RbLuO2 (space group P6_3/mmc) / TASK / calculated band gap: 5.3 eV
TiTeHI (space group R3m), on the lattice of TiSeHI / DFT-LDA (remark: without LO-TO splitting) / top optical phonon: 961 cm⁻¹
BaMgSF2 (space group P4mm) / GGA-PBEsol / long-wavelength refractive index (mean over directions): 1.879 / birefringence (extraordinary less ordinary index): -0.185
Tl2In3Br3I2 (space group C2/m) / r²SCAN+SOC / calculated band gap: 1.4 eV
InGa4As2Sb3 (space group Imm2), -1% biaxial strain in the (001) plane / GGA-PBEsol / volume: 27 Å³ per atom
CrAs2 (space group C2/m), +3% uniaxial strain along [001] / HSEsol / density of states within about 0.2 eV of the Fermi level: 0.097 states/eV per atom / energy relative to the unstrained cell: 11.26 meV/atom / uniaxial stress, positive in tension: 8.418 GPa
Hf2PtNi (space group Amm2) / HSE12s / density of states within about 0.2 eV of the Fermi level: 0.486 states/eV per atom / mean Fermi velocity: 4.003 10⁵ m/s
CsNaOsO4 (space group I-4) / HISS+SOC / lowest optical phonon at the zone centre (negative if imaginary): 69.69 cm⁻¹
InAl3As3Bi (space group P3m1) / PET-OMat-S (machine-learned potential) (remark: without LO-TO splitting) / top optical phonon: 339 cm⁻¹
Li2AgPSe3S (space group Cm) / SevenNet-0 (machine-learned potential) (remark: doubtful: it relaxed to a cell whose proportions differ from the given one's by over 8%) / volume: 24 Å³ per atom
BeZn2CdTe4 (space group P-42m) / MGGAC / hole mass (harmonic mean over directions): 0.349 m_e
NaMoCl6 (space group R-3) / DFT-LDA / volume: 22 Å³ per atom
Hf8Ga2SiGe (space group P422) / r²SCAN / volume: 19 Å³ per atom
gurimite (Ba3V2O8) / HSE06+BSE / binding energy of the lowest direct exciton: 1.961 eV / refractive index at 589 nm with excitons: 2.000
MgSnSeO6 (space group P312) / r²SCAN+D3(BJ) (remark: doubtful) / hole mass (harmonic mean over directions): 3.853 m_e
Cd2Zn2SeTe3 (space group Pmm2) / r²SCAN / mean electron mass: 0.10 electron masses
KRb3AuICl2 (space group Pm) / GGA-PBEsol / lowest optical phonon at the zone centre (negative if imaginary): 26.83 cm⁻¹ / mean electronic relative permittivity: 2.897 / long-wavelength refractive index (mean over directions): 1.702
AgRhPdZn (space group F-43m) / DFT-LDA (remark: without LO-TO splitting) / top optical phonon: 218 cm⁻¹
Zr3W3Ge2Si (space group P-62m) / GGA-PBEsol / bulk modulus: 194 GPa
wurtzite BP / GFN1-xTB (tight binding) / volume: 12 Å³ per atom [experiment: BP (F-43m): volume = 11.77 Å³/atom (diffraction)]
Cd4Bi (space group P-3m1), on the lattice of In4Bi / r²SCAN / density of states within about 0.2 eV of the Fermi level: 0.423 states/eV per atom
YGaN2 (space group P-4m2), -0.5% uniaxial strain along [100] / PBEsol on HSE06 bands with spin–orbit coupling / hole mobility at 300 K (mean over directions): 43.83 cm²/(V s) / hole mobility at 300 K (along the stress): 31.67 cm²/(V s) / hole mobility at 300 K (across the stress, on average): 49.90 cm²/(V s)
InB3Sb2As2 (space group Amm2) / r²SCAN (remark: without LO-TO splitting) / top optical phonon: 609 cm⁻¹
VFeSb (space group P6_3/mmc), +3% uniaxial strain along [1-100] / r²SCAN (remark: doubtful: the cells may differ in a second way, such as a distortion that only some of them made, so their differences needn't come from the stated change) / energy relative to the unstrained cell: -25.83 meV/atom / uniaxial stress, positive in tension: -0.079 GPa